First-principles data

crystal, symmetry, system, observed, method, remark, result
Hg₄MgS₄Se, R3m, -, -, DFT (PBEsol), -, density 6.712 g/cm³; mean distance to the nearest neighbour 2.531 Å; lattice constant a 4.170 Å; lattice constant c 50.95 Å; mean distance from the Hg site to its 4 nearest neighbours 2.571 Å
ε-TiH2, I4/mmm, -, -, DFT-LDA, -, density of states within about 0.2 eV of the Fermi level 0.385 states/eV per atom; mean Fermi velocity 2.492 10⁵ m/s
MoSn₃Se₄Te₄, P3m1, -, -, RPBE, -, theoretical band gap 0.00 eV
GeSi₃O₈, C2, +2.4% uniaxial strain along [010], -, HSE06@PBE, -, theoretical band gap 6.70 eV
4H-SiC, -, -, "electron mass = 0.4 m_e (4H, per valley with 3 valleys, used for Richardson constant on (0001))", DFT (PBE), -, mean electron effective mass 0.36 electron masses
W₂Ti, Cmmm, -1.5% biaxial strain in the (001) plane, -, revPBE, -, volume 16.1 Å³ per atom
ZrHfO4, P-4m2, +2% biaxial strain in the (001) plane, -, optB88-vdW, -, volume 11.6 Å³ per atom
LaIr3, R-3m, +3% uniaxial strain along [1-100], "unstrained LaIr3 (rhombohedral PuNi3 type, R-3m): a = 5.32, c = 26.34 Å (hexagonal setting, diffraction)", r2SCAN meta-GGA, -, lattice constant c 26.48 Å; density 15.83 g/cm³
MnP-type WP, -, +0.75% biaxial strain in the (001) plane, -, PET-OMAD-S (machine-learned potential), -, "energy relative to the unstrained cell 1.321 meV/atom; mean in-plane stress, positive in tension 1.946 GPa"
TiMoN₂, P6̄m2, -, -, DFT (PBEsol), without LO-TO splitting, highest zone-center phonon frequency 615 cm⁻¹
NbZr₇N₈, C2/m, -, -, SevenNet-l3i5 (machine-learned potential), -, shear modulus (Hill average) 115.8 GPa; Young's modulus (Hill average) 301.0 GPa; Poisson's ratio (Hill average) 0.300; longitudinal speed of sound in a polycrystal 7.492 km/s; transverse speed of sound in a polycrystal 4.003 km/s; elastic Debye temperature 579.6 K
h-BN, P6₃/mmc, -0.8% uniaxial strain along [11-20], unstrained BN (P63/mmc): volume = 9.04 Å³/atom (diffraction), DFT-LDA, -, volume 8.6 Å³ per atom
IrMoTi₂Si₄, Pm, -1.5% biaxial strain in the (001) plane, -, PET-MAD-S 1.6 (machine-learned potential), -, volume 14.1 Å³ per atom
HgCl, I4/mmm, -, -, GW (G0W0@PBE), -, theoretical smallest direct gap 4.369 eV
alpha-quartz SiO₂, P3₂21, -, -, DFT-LDA, -, energy relative to the P1 structure -55.72 meV/atom
Bi₄Au, P4/nbm, -, -, DFT (PBEsol), -, volume 28.6 Å³ per atom
AlCuK₄F₈, C2/m, -, -, PET-OMat-S (machine-learned potential), -, volume 16.4 Å³ per atom
Ta₂LiAgO₆, Cmmm, at 6 GPa, -, DFT (PBE), -, lattice constant a 7.677 Å; lattice constant b 7.724 Å; lattice constant c 3.945 Å; density 8.131 g/cm³; mean distance to the nearest neighbour 2.072 Å; shortest distance from Ag to its first shell of neighbours 2.456 Å
Ga3PAs2, P3m1, -, -, DFT (PBEsol), -, theoretical smallest direct gap 0.442 eV
Ag, Im-3m, -, -, DFT-LDA, -, mean Fermi velocity 14.09 10⁵ m/s; elastic constant C11 128.4 GPa; elastic constant C12 130.8 GPa; elastic constant C44 76.41 GPa
WTaCN, P31m, -, -, DFT (PBEsol), -, formation energy -0.70 eV per atom
In2Ga3Al3N8, Pm, -, -, DFT (PBEsol), -, lattice constant a 5.600 Å; lattice constant b 3.234 Å; lattice constant c 10.60 Å; density 5.465 g/cm³; mean distance to the nearest neighbour 1.935 Å; β of the conventional cell 90.02 °
Al2PSb, R3m, -, -, HSE06@PBE, -, theoretical smallest direct gap 0.969 eV
Al₄P₂AsSb, Cm, -, -, DFT-LDA, -, hole mass (harmonic mean over directions) 0.267 m_e
WLaMgKO₆, F4̄3m, -, -, DFT (PBE), doubtful, hole mass (harmonic mean over directions) 1.544 m_e
TiO₂, P4₂/nmc, -, TiO2 (phase not stated): band gap = 3.0 eV (298 K), GW (G0W0@PBE), -, theoretical band gap 3.81 eV
NiMgO₂, C2/m, -, -, HSEsol, not the ground state, largest spin moment on one atom 1.699 μB
Zr₂AlKO₆, Fm3̄m, -, -, r2SCAN meta-GGA, -, formation energy -2.45 eV per atom
InCsCl₂, Cmcm, +3% shear strain between [100] and [001], -, HSE06@PBE, -, theoretical band gap 2.65 eV
AgCuCl2, P3m1, on the lattice of AgCuBr2, -, DFT (PBEsol), -, theoretical band gap 0.18 eV
InTlZn₄Sr₂, R3̄m, -, -, DFT (PBE), doubtful: it includes the strain energy of another functional's geometry, formation energy -0.15 eV per atom
Ti₆CN₅, C2/m, "+2% biaxial strain in the (100) plane, other dimensions held", -, MACE-MPA-0 (machine-learned potential), -, "energy relative to the unstrained cell 14.72 meV/atom; mean in-plane stress, positive in tension 11.80 GPa"